| compound | space group | case | theory | remark | result | measured |
|---|---|---|---|---|---|---|
| BaCu2GeSeS3 | P1, No. 1 | - | HSE06 with spin–orbit coupling | - | intrinsic thermopower along the most conductive direction at 900 K -195 μV K⁻¹; undoped Seebeck coefficient along the second-best conducting direction at 900 K -46 μV K⁻¹; intrinsic Seebeck coefficient along the least conductive principal axis at 900 K -335 μV K⁻¹ | - |
| Cr3MoSe8 | Pm, No. 6 | temp. 600 K | r²SCAN+rVV10 | - | 3rd-order/2nd-order force ratio in percent for thermal displacements with classical statistics 21; 4ph percentage of the scattering rate of heat-carrying modes 12; off-diagonal contribution to lattice thermal conductivity in percent 1 | - |
| Y2ScSbO7 | Imma, No. 74 | - | DFT-r2SCAN | - | optical dielectric constant 4.06; ionic permittivity 17.2; real part of the refractive index 2.02; double refraction 0.014; below-gap reflectance 0.113; electronic polarizability αe 16.7 Å³ per formula unit | - |
| Sr2SnS4 | Ama2, No. 40 | n-type conduction | HSE06 with spin–orbit coupling | - | peak relaxation-time-normalized power factor at 300 K 2.4 ×10¹⁰ W/(m K² s); peak relaxation-time-normalized power factor at 600 K 5.4 ×10¹⁰ W/(m K² s); peak relaxation-time-normalized power factor at 900 K 7.3 ×10¹⁰ W/(m K² s) | - |
| Sr6ScGa(BO3)6 | R-3, No. 148 | temp. 600 K | DFT-r2SCAN | - | 50% thermal conductivity accumulation frequency at 100 nm grain size 60 cm^-1; 90% thermal conductivity accumulation frequency at 100 nm grain size 209 cm^-1 | - |
| Li2MnSnS4 | Pc | - | r²SCAN and HSE06 | signs depend on the cell's orientation | piezoelectric coefficient d31 -0.4 pC/N; piezoelectric coefficient d32 0.4 pC/N; piezoelectric coefficient d33 -0.1 pC/N; piezoelectric coefficient d35 7.2 pC/N | - |
| PbO2 | C2/m, No. 12 | - | DFT-r2SCAN | without LO-TO splitting | highest optical phonon frequency at Γ 636 cm^-1 | PbO2 (P42/mnm): highest zone-centre phonon 653 cm⁻¹ (Raman) |
| Nb2Ni | I4/mcm, No. 140 | - | DFT-r2SCAN | - | ħω_p 3.9 eV; rms Fermi velocity √⟨v_F²⟩ 0.28 ×10⁶ m/s; total density of states at EF (spin up + spin down) 1.17 per eV per atom; electron–phonon coupling constant λ 0.76; transport EPC parameter 0.76; energy below which phonons contribute 50% of the transport coupling constant λtr 18 meV | - |